According to Vashishta (force field), 24R-SiC in R3m (at 6 GPa) has a volume of 10 Å³ per atom. Experiment gives SiC (24-layer polytype, R3m) at ambient pressure a volume of 10.37 Å³/atom (diffraction).